First-principles data

| crystal | space group | case | method | volume [Å^3/atom] | lab value |
|---|---|---|---|---|---|
| KNaTiO3 | C2/c | - | HSE | 14 | - |
| CuGa2AsTe2 | I-4m2 | - | HSE | 26 | - |
| FePd15Cu4 | P4/mmm | - | r²SCAN | 14 | - |
| coesite (SiO2) | C2/c | - | r²SCAN | 11 | volume = 11.45 Å³/atom (diffraction) |
| Dy2Pd2In | P4/mbm | - | r²SCAN | 22 | - |
| Mn5(AsO4)3Cl | P63/m | - | r²SCAN+U | 13 | volume = 12.53 Å³/atom (296 K, diffraction) |
| dysprosium manganite | Pnma | - | r²SCAN+U | 11 | volume = 11.38 Å³/atom (diffraction) |
| Ba2InO3F | P4/nmm | - | r²SCAN | 17 | - |
| BiIn2Te3 | P-3m1 | - | r²SCAN+rVV10 | 32 | - |
| disodium metasilicate | Cmc2_1 | - | r²SCAN+rVV10 | 13 | volume = 12.58 Å³/atom (diffraction) |
| Li4Mn3Ti5O16 | Cm | - | r²SCAN+U | 10 | - |
| Na2CuFeO4 | P2/m | - | r²SCAN+U | 10 | - |
| Sb4AsTe7 | P-3m1 | - | r²SCAN+rVV10 | 31 | - |
| hcp columbium | P6_3/mmc | no spin | r²SCAN | 19 | Nb (Im-3m): volume = 18.07 Å³/atom (diffraction) |
| ZrOTe | P4/nmm | - | r²SCAN+rVV10 | 20 | - |
| K3Pt4Cd4 | I-43m | - | r²SCAN | 27 | - |